First-principles data

formula; symmetry; case; theory; result; lab value
zinc-blende CdTe; F-43m; -; DFT (PBE); "shear modulus (VRH average) 13.82 GPa; Young's modulus (Voigt–Reuss–Hill average) 36.72 GPa; elastic constant C11 46.97 GPa; elastic constant C12 30.04 GPa; elastic constant C44 19.19 GPa"; shear modulus = 13.9 GPa (polycrystal), Young's modulus = 37 GPa (zincblende), C11 = 53.8 GPa (293 K), C12 = 38.4 GPa (zincblende), C44 = 20.18 GPa (zinc blende, 298 K)
B1 RbCl; -; at 2 GPa; PET-OMAD-S (machine-learned potential); "shear modulus (VRH average) 9.37 GPa; Young's modulus (Voigt–Reuss–Hill average) 25.10 GPa; elastic constant C11 62.81 GPa; elastic constant C12 7.74 GPa; elastic constant C44 3.62 GPa; ν_H 0.340"; "RbCl (Fm-3m) at ambient pressure: C44 = 4.68 GPa, Poisson's ratio = 0.297 (isotropic average of measured elastic constants); RbCl (NaCl structure, Fm-3m) at ambient pressure: Young's modulus = 19.73 GPa (polycrystal, 298 K, Voigt-Reuss-Hill average of single-crystal constants, from single-crystal elastic constants); RbCl (cubic, Fm-3m) at ambient pressure: C11 = 36.1 GPa (298 K), C12 = 6.12 GPa (single crystal, 300 K); RbCl (rock salt, Fm-3m) at ambient pressure: shear modulus = 7.64 GPa (300 K, Hill average of single-crystal elastic constants, ultrasonic pulse)"
rhombohedral ordered Mg0.5Zn0.5O; R-3m; -; DFT (PBEsol); "shear modulus (VRH average) 84.58 GPa; Young's modulus (Voigt–Reuss–Hill average) 218.1 GPa; elastic constant C11 309.7 GPa; elastic constant C12 110.6 GPa; elastic constant C13 98.82 GPa"; -
face-centered cubic Rh; -; at 20 GPa; PET-OMAD-S (machine-learned potential); "shear modulus (VRH average) 225.7 GPa; Young's modulus (Voigt–Reuss–Hill average) 570.0 GPa; elastic constant C11 633.8 GPa; elastic constant C12 283.5 GPa; elastic constant C44 267.5 GPa; ν_H 0.263"; "Rh (Fm-3m) at ambient pressure: Young's modulus = 372 GPa (298 K), C12 = 193.5 GPa (single crystal, 300 K), C44 = 184.1 GPa (single crystal, 300 K); Rh (fcc, Fm-3m) at ambient pressure: shear modulus = 147 GPa, C11 = 413 GPa (300 K), Poisson's ratio = 0.26"
B2 RuTi; Pm-3m; -; PET-OMAD-S (machine-learned potential); "shear modulus (VRH average) 103.1 GPa; Young's modulus (Voigt–Reuss–Hill average) 265.0 GPa; elastic constant C11 396.4 GPa; elastic constant C12 110.9 GPa; elastic constant C44 82.69 GPa; ν_H 0.286"; -
orthorhombic Ta2NbCN2; Amm2; -; PET-OMat-S (machine-learned potential); "shear modulus (VRH average) 168.9 GPa; Young's modulus (Voigt–Reuss–Hill average) 424.8 GPa; ν_H 0.257; longitudinal wave velocity of the polycrystalline aggregate 6.666 km s⁻¹; v_t (polycrystal) 3.811 km s⁻¹; Debye temperature from elastic constants 554.2 K"; -
fergusonite LaNbO4; C2/c; at 4 GPa; DFT (PBEsol); "shear modulus (VRH average) 62.41 GPa; Young's modulus (Voigt–Reuss–Hill average) 164.9 GPa; ν_H 0.321; longitudinal wave velocity of the polycrystalline aggregate 6.165 km s⁻¹; v_t (polycrystal) 3.167 km s⁻¹"; -
chalcopyrite AgAlTe2; -; -; DFT (PBEsol); "shear modulus (VRH average) 17.59 GPa; Young's modulus (Voigt–Reuss–Hill average) 47.25 GPa; elastic constant C11 66.20 GPa; elastic constant C12 42.25 GPa; elastic constant C13 42.94 GPa"; -
Ta3Mo; P4/mmm; -; CHGNet 0.3.0 (machine-learned potential); "shear modulus (VRH average) 26.64 GPa; Young's modulus (Voigt–Reuss–Hill average) 76.42 GPa; elastic constant C11 229.9 GPa; elastic constant C12 181.5 GPa; elastic constant C13 175.6 GPa; elastic constant C33 224.7 GPa"; -
GaBP2; P-4m2; -; PET-OMAD-S (machine-learned potential); "shear modulus (VRH average) 70.43 GPa; Young's modulus (Voigt–Reuss–Hill average) 175.4 GPa; elastic constant C11 216.4 GPa; elastic constant C12 47.09 GPa; elastic constant C13 74.98 GPa; elastic constant C33 205.8 GPa"; -
cubic Li3Cu; Pm-3m; -; PET-OMAD-S (machine-learned potential); "shear modulus (VRH average) 11.89 GPa; Young's modulus (Voigt–Reuss–Hill average) 31.11 GPa; frequency of the highest optical mode at Γ in the computed cell 425.0 cm^-1; ΔH_mix from the Fm-3m end members Li and Cu 66.58 meV/atom; ν_H 0.307; longitudinal wave velocity of the polycrystalline aggregate 4.265 km s⁻¹"; -
B2NP; P3m1; +0.8% uniaxial strain along [1-100]; DFT (PBEsol); "shear modulus (VRH average) 188.9 GPa; Young's modulus (Voigt–Reuss–Hill average) 440.2 GPa; energy relative to the unstrained structure 0.726 meV/atom; uniaxial stress σ (positive in tension) 3.386 GPa; ν_H 0.166; longitudinal wave velocity of the polycrystalline aggregate 12.21 km s⁻¹"; -
wurtzite ZnS; -; +2.25% biaxial strain parallel to (0001); DFT (PBEsol); "shear modulus (VRH average) 33.41 GPa; Young's modulus (Voigt–Reuss–Hill average) 86.35 GPa; elastic constant C11 114.5 GPa; elastic constant C12 49.17 GPa; elastic constant C13 40.16 GPa"; unstrained ZnS (P63mc): shear modulus = 33.3 GPa (single crystal), Young's modulus = 87.3 GPa (single crystal), C11 = 131.2 GPa, C12 = 59 GPa (single crystal, ultrasonic), C13 = 50.9 GPa
antifluorite Na2Se; -; +2% biaxial strain parallel to (110); DFT (PBEsol); "shear modulus (VRH average) 14.65 GPa; Young's modulus (Voigt–Reuss–Hill average) 36.07 GPa; energy relative to the unstrained structure 3.119 meV/atom; average of the two in-plane principal stresses (tension taken as positive) 0.943 GPa; ν_H 0.231"; -
TaGaN2; P3m1; -; MACE-MPA-0 (machine-learned potential); "shear modulus (VRH average) 50.47 GPa; Young's modulus (Voigt–Reuss–Hill average) 137.9 GPa; elastic constant C11 265.2 GPa; elastic constant C12 148.8 GPa; elastic constant C13 125.5 GPa; elastic constant C33 224.0 GPa"; -
cubic ScPb3Se4; Pm-3m; -; DFT (PBE); "shear modulus (VRH average) 22.23 GPa; Young's modulus (Voigt–Reuss–Hill average) 58.25 GPa; frequency of the highest optical mode at Γ in the computed cell 117.9 cm^-1; ν_H 0.310; longitudinal wave velocity of the polycrystalline aggregate 3.326 km s⁻¹; v_t (polycrystal) 1.744 km s⁻¹"; -
tetragonal InBN2; P-4m2; -; PET-OMAD-S (machine-learned potential); "shear modulus (VRH average) 117.2 GPa; Young's modulus (Voigt–Reuss–Hill average) 297.3 GPa; elastic constant C11 393.0 GPa; elastic constant C12 72.47 GPa; elastic constant C13 147.1 GPa; elastic constant C33 416.7 GPa"; -
rock-salt LaS; -; -; PET-OMAD-S (machine-learned potential); "shear modulus (VRH average) 29.41 GPa; Young's modulus (Voigt–Reuss–Hill average) 80.47 GPa; elastic constant C11 200.2 GPa; elastic constant C12 52.56 GPa; elastic constant C44 14.08 GPa; ν_H 0.368"; -
rutile SnO2; P42/mnm; -; DFT (PBEsol); "shear modulus (VRH average) 87.15 GPa; Young's modulus (Voigt–Reuss–Hill average) 226.8 GPa; elastic constant C11 228.0 GPa; elastic constant C12 161.5 GPa; elastic constant C13 142.6 GPa; elastic constant C33 402.1 GPa"; shear modulus = 98 GPa (polycrystal, 293 K), Young's modulus = 263 GPa (298 K), C11 = 261.7 GPa (single crystal), C12 = 177.2 GPa (single crystal), C13 = 155.5 GPa (cassiterite (rutile structure), 298 K), C33 = 449.6 GPa (cassiterite (rutile structure), 298 K)
tetragonal Ga2PN; P-4m2; -; PET-OMAD-S (machine-learned potential); "shear modulus (VRH average) 65.31 GPa; Young's modulus (Voigt–Reuss–Hill average) 164.6 GPa; frequency of the highest optical mode at Γ in the computed cell 512.3 cm^-1; ΔE_mix vs. F-43m GaP and F-43m GaN 211.4 meV/atom; ν_H 0.260; longitudinal wave velocity of the polycrystalline aggregate 6.357 km s⁻¹"; -
cubic AgAl3; Pm-3m; -; PET-OMAD-S (machine-learned potential); "shear modulus (VRH average) 33.16 GPa; Young's modulus (Voigt–Reuss–Hill average) 88.70 GPa; elastic constant C11 127.9 GPa; elastic constant C12 72.44 GPa; elastic constant C44 37.37 GPa; ν_H 0.337"; -
rock-salt LiBr; Fm-3m; -; PET-OMAD-S (machine-learned potential); "shear modulus (VRH average) 19.05 GPa; Young's modulus (Voigt–Reuss–Hill average) 47.12 GPa; elastic constant C11 53.90 GPa; elastic constant C12 17.79 GPa; elastic constant C44 19.74 GPa; ν_H 0.237"; shear modulus = 15.06 GPa (rock salt, 295 K, Hill average of single-crystal elastic constants, ultrasonic pulse), Young's modulus = 37.67 GPa (NaCl structure, polycrystal, 298 K, Voigt-Reuss-Hill average of single-crystal constants, from single-crystal elastic constants), C11 = 39.4 GPa (single crystal, 298 K), C12 = 19.07 GPa (B1, single crystal, 298 K, adiabatic), C44 = 19.1 GPa (single crystal, 298 K), Poisson's ratio = 0.267 (single crystal, 300 K)
tetragonal ScAl2N3; I-4m2; -; DFT (PBEsol); "shear modulus (VRH average) 69.11 GPa; Young's modulus (Voigt–Reuss–Hill average) 183.7 GPa; elastic constant C11 329.7 GPa; elastic constant C12 57.41 GPa; elastic constant C13 149.2 GPa"; -
B2 IrAl; Pm-3m; -; DFT (PBEsol); "shear modulus (VRH average) 100.3 GPa; Young's modulus (Voigt–Reuss–Hill average) 265.5 GPa; elastic constant C11 331.5 GPa; elastic constant C12 208.6 GPa; elastic constant C44 139.4 GPa; ν_H 0.323"; -